Simulation summary

[HSE06] monoclinic barium carbide (C2/c, monoclinic): volume = 23.3 A^3/atom
[HSE06] orthorhombic TiMoSiGe (Pmm2, orthorhombic): volume = 15.2 A^3/atom
[r²SCAN+rVV10] MgTi2O5 (Cmcm): volume = 13.0 A^3/atom; vs experiment: volume = 11.37 Å³/atom (diffraction)
[r2SCAN] hexagonal RbScTe2 (P63/mmc, hexagonal): volume = 34.3 A^3/atom
[PBEsol] stannite Cu2HgSnSe4 (I-42m): volume = 24.1 A^3/atom; vs experiment: volume = 24.25 Å³/atom (diffraction)
[PBEsol] rhombohedral BaGa (R-3m, rhombohedral), uniaxial strain ε = +3% along [11-20]: volume = 38.1 A^3/atom
[PET-OMat-S (machine-learned potential)] monoclinic ordered SrPdAuSi1.5Ge0.5 (C2, monoclinic): volume = 19.9 A^3/atom
[PBEsol+D3(BJ)] α-nitrogen (Pa-3, cubic), at a pressure of 3 GPa: volume = 15.2 A^3/atom
[vdW-DF2] monoclinic ordered Ca2Zn0.5Cd0.5As2 (Cm, monoclinic): volume = 26.8 A^3/atom
[BEEF-vdW] hexagonal WMoTiC3 (P-6, hexagonal): volume = 10.6 A^3/atom
[rigid-ion Morse (force field)] monoclinic Zn2SnGe2O8 (C2/m, monoclinic): volume = 11.0 A^3/atom
[LDA] Sc2InN3 (Immm): volume = 11.3 A^3/atom
[MACE-MPA-0 (machine-learned potential)] orthorhombic ZrAsSe (Immm, orthorhombic): volume = 21.0 A^3/atom
[PET-OMat-S (machine-learned potential)] TiRhAs (P-62m): volume = 15.3 A^3/atom; vs experiment: TiRhAs (Pnma): volume = 14.88 Å³/atom (diffraction)
[PBEsol] cubic strontium hexafluorogermanate (Fm-3m, cubic): volume = 18.6 A^3/atom
[PET-OMat-S (machine-learned potential)] monoclinic CaSn4Se3S2 (Cm, monoclinic): volume = 26.7 A^3/atom